Computed values

[GGA-PBEsol] Y2AsSe (Pmmn, #59): density of states within about 0.2 eV of the Fermi level = 0.285 states/eV per atom, shear modulus (Hill average) = 52.15 GPa, Young's modulus (Hill average) = 129.5 GPa, Poisson's ratio (Hill average) = 0.242, longitudinal speed of sound in a polycrystal = 5.108 km/s, transverse speed of sound in a polycrystal = 2.981 km/s
[optB88-vdW] LaPdAu2 (R3m): density of states within about 0.2 eV of the Fermi level = 0.422 states/eV per atom, mean Fermi velocity = 5.231 10⁵ m/s
[DFT-LDA] Sr6AgN (C2/m, #12): density of states within about 0.2 eV of the Fermi level = 0.750 states/eV per atom
[r²SCAN+rVV10] PdNiGe2 (Pmc2_1, #26), lattice fixed to that of CoNiGe2: density of states within about 0.2 eV of the Fermi level = 0.254 states/eV per atom
[DFT-LDA] Ti2CuAl3 (Pm): density of states within about 0.2 eV of the Fermi level = 0.537 states/eV per atom
[HSE] Mo3IrRuAl3 (P3m1, #156): density of states within about 0.2 eV of the Fermi level = 0.354 states/eV per atom
[optB86b-vdW] Cd2Zn (C2/m, #12), lattice fixed to that of Au2Zn: density of states within about 0.2 eV of the Fermi level = 0.293 states/eV per atom, mean Fermi velocity = 13.44 10⁵ m/s
[optB86b-vdW] ZrNbAl4 (F-43m), -0.5% biaxial strain in the (001) plane: density of states within about 0.2 eV of the Fermi level = 0.382 states/eV per atom, energy relative to the unstrained cell = 0.798 meV/atom, mean in-plane stress, positive in tension = -1.503 GPa
[LDA (VWN)] Nd2AuZnSi2 (P-6m2, #187), pressurized to 4 GPa: density of states within about 0.2 eV of the Fermi level = 4.078 states/eV per atom, spin polarisation near the Fermi level = 94.05 %, largest spin moment on one atom = 3.268 μB
[DFT-LDA] InAuSb2 (Pmm2, #25) (remark: doubtful: the cells may differ in a second way, such as a distortion that only some of them made, so their differences needn't come from the stated change): density of states within about 0.2 eV of the Fermi level = 0.411 states/eV per atom, mean Fermi velocity = 9.553 10⁵ m/s
[r²SCAN] ScCo2Sn (Fm-3m, #225): density of states within about 0.2 eV of the Fermi level = 0.439 states/eV per atom, mean Fermi velocity = 4.180 10⁵ m/s, spin polarisation near the Fermi level = 21.91 %, largest spin moment on one atom = 0.891 μB; vs observed: ordered moment = 0.55 μB (for Co, magnetization at 5 K)
[rev-vdW-DF2] Sc2Te3 (C2/c), at 6 GPa: density of states within about 0.2 eV of the Fermi level = 0.109 states/eV per atom